At the DFT-LDA level, Al4B4N7As [Pm] shows a density of states within about 0.4 eV of the Fermi level of 0.058 states/eV per atom.
According to DFT (PBEsol), trigonal TiTa3Co8 [P3m1] (uniaxial strain ε = -1.5% along [0001]) has a density of states within about 0.4 eV of the Fermi level of 1.400 states/eV per atom, an energy relative to the unstrained cell of 3.485 meV/atom and a uniaxial stress, positive in tension of -5.930 GPa.
According to DFT (PBE), monoclinic NbMoPt4Si6 [Pm] (uniaxial strain ε = -1% along [010]) has a density of states within about 0.4 eV of the Fermi level of 0.234 states/eV per atom, an energy relative to the unstrained cell of 0.912 meV/atom and a uniaxial stress, positive in tension of -1.931 GPa.
According to DFT-LDA, hexagonal TaVN2 [P-6m2] (P-6m2 ordered phase, 100% dissimilar pairs) has a density of states within about 0.4 eV of the Fermi level of 0.591 states/eV per atom.
According to DFT (PBEsol), trigonal Y2Sc3BN6 [P3m1] has a density of states within about 0.4 eV of the Fermi level of 0.039 states/eV per atom.
At the DFT-LDA level, CuMnSb [I-4m2] shows a density of states within about 0.4 eV of the Fermi level of 0.321 states/eV per atom and a largest spin moment on one atom of 4.332 μB. Experiment gives CuMnSb (F-43m) an ordered moment of 3.4 μB (for Mn, 10 K, time-of-flight neutron powder diffraction refinement).
At the DFT (PBE) level, ZrTi3Si4 [Pmc21] (Pmc21 order with 40% unlike pairs) shows a density of states within about 0.4 eV of the Fermi level of 0.404 states/eV per atom.
According to revPBE, hexagonal MgMn6Sn6 [P6/mmm] (ferromagnetic) has a density of states within about 0.4 eV of the Fermi level of 0.585 states/eV per atom, a spin polarisation near the Fermi level of -30.09 % and a largest spin moment on one atom of 2.408 μB. As measured, MgMn6Sn6 (P6/mmm) has an ordered moment of 2.29 μB (single crystal, for Mn, 5 K, single-crystal neutron diffraction).
According to DFT (PBEsol), monoclinic ordered W0.5Mo0.5N [Cc] has a density of states within about 0.4 eV of the Fermi level of 0.388 states/eV per atom.
According to DFT-LDA, PbSi5C6 [P3m1] has a density of states within about 0.4 eV of the Fermi level of 0.045 states/eV per atom.
According to r2SCAN meta-GGA, beta-cobalt (alternating spin-up and spin-down (111) planes) has a density of states within about 0.4 eV of the Fermi level of 1.221 states/eV per atom and a largest spin moment on one atom of 1.488 μB. Measurements on Co (cubic close-packed (fcc), nanocrystalline, Fm-3m) find an ordered moment of 1.8 μB (film, 21.6 nm, for Co, 300 K, SQUID magnetometry).
At the DFT-LDA level, tetragonal ordered Sn0.25Ge0.75 [P-4m2] (Pmm2 ordering) shows a density of states within about 0.4 eV of the Fermi level of 0.083 states/eV per atom.